DFT (PBE) gives MnFePd6 (No. 225) a unit-cell parameter a of 7.808 Å.
r2SCAN meta-GGA gives Nb3AlC2 (No. 194) a unit-cell parameter a of 3.116 Å and a c-axis length of 19.19 Å.
DFT (PBE) predicts that Si-site As (site 2 of 4) in Zr4RuPt3Si4 (No. 6) (1 in every 8 substituted) has a unit-cell parameter a of 6.637 Å, a lattice constant b of 3.937 Å, a c-axis length of 7.602 Å, an average distance from the impurity site to the 9 nearest atoms of 2.718 Å and a change in average atomic volume of 0.617 %.
DFT (PBEsol) gives Mn-site Co in Hf2Mn (No. 227) (1 in every 8 substituted) a unit-cell parameter a of 11.86 Å, an average distance from the impurity site to the 12 nearest atoms of 2.829 Å and a change in average atomic volume of 0.086 %.
PBE+D3(BJ) predicts that Ti-site Sc in 1T-TiS2 (+3% equibiaxial strain parallel to (0001), Sc doping level 11.1%) has a unit-cell parameter a of 3.458 Å, a c-axis length of 5.425 Å, an average distance from the impurity site to the 6 nearest atoms of 2.530 Å and a change in average atomic volume of -0.433 %.
DFT (PBE) gives Na4Li2MnCl8 (No. 139) a unit-cell parameter a of 7.825 Å and a c-axis length of 11.07 Å.
In the lab, CuGaSe2 (I-42d) shows a = 5.607, c = 10.99 Å. DFT-LDA gives chalcopyrite CuGaSe2 a unit-cell parameter a of 5.524 Å and a c-axis length of 11.00 Å.
DFT (PBEsol) predicts that Ga-site Sn in In2GaAlO6 (No. 146) (1 in every 4 substituted) has a unit-cell parameter a of 5.223 Å, a c-axis length of 14.17 Å, an average distance from the impurity site to the 6 nearest atoms of 2.088 Å and a change in average atomic volume of 2.651 %.
Experiment gives unstrained K2PtC2 (P-3m1) a = 5.123 Å (298 K, neutron powder diffraction). DFT (PBE) gives K2PtC2 (No. 164) (+2% biaxial strain in the (0001) plane) a unit-cell parameter a of 5.292 Å and a c-axis length of 5.217 Å.
PBE+D3(BJ) predicts that Hf-site Nb (next to 5 S and 1 Se) in Hf2S2SeTe (No. 6) (1 in every 8 substituted) has a unit-cell parameter a of 6.208 Å, a lattice constant b of 3.546 Å, a c-axis length of 12.89 Å, an average distance from the impurity site to the 6 nearest atoms of 2.526 Å and a change in average atomic volume of -2.023 %.
DFT-LDA predicts that Cl-site Br in CuCl (No. 205) (1 in every 16 substituted) has a unit-cell parameter a of 6.365 Å, an average distance from the impurity site to the 4 nearest atoms of 2.419 Å and a change in average atomic volume of 1.061 %.
r2SCAN meta-GGA predicts that Hg2ZnTeS2 (No. 8) has a unit-cell parameter a of 7.361 Å, a lattice constant b of 12.50 Å and a c-axis length of 4.246 Å.
When CdAl2Te4 (I-4) is measured, a = 6.011, c = 12.21 Å (defect chalcopyrite, 298 K, structure assignment uncertain). DFT (PBE) predicts that defect chalcopyrite CdAl2Te4 has a unit-cell parameter a of 6.287 Å and a c-axis length of 11.95 Å.
DFT (PBEsol) gives LiCuIn2Te4 (No. 82) (+2% biaxial strain in the (001) plane) a unit-cell parameter a of 6.379 Å and a c-axis length of 12.31 Å.
DFT (PBE) gives Ni-site Cu in NiAl (No. 166) (+1.6% (0001) biaxial strain ({111} of the parent cubic lattice), 1 out of 16 replaced) a unit-cell parameter a of 2.775 Å, a c-axis length of 11.67 Å, an average distance from the impurity site to the 12 nearest atoms of 2.660 Å and a change in average atomic volume of 0.494 %.
DFT (PBEsol) predicts that a freestanding sheet of MgSn3O4 has a unit-cell parameter a of 3.878 Å, a lattice constant b of 7.553 Å, an average nearest-neighbor distance ⟨d_NN⟩ of 2.094 Å, a geometric thickness (center to center of the outermost atoms) of 2.383 Å and a mean bond length at the Mg site for 4-fold coordination of 1.987 Å.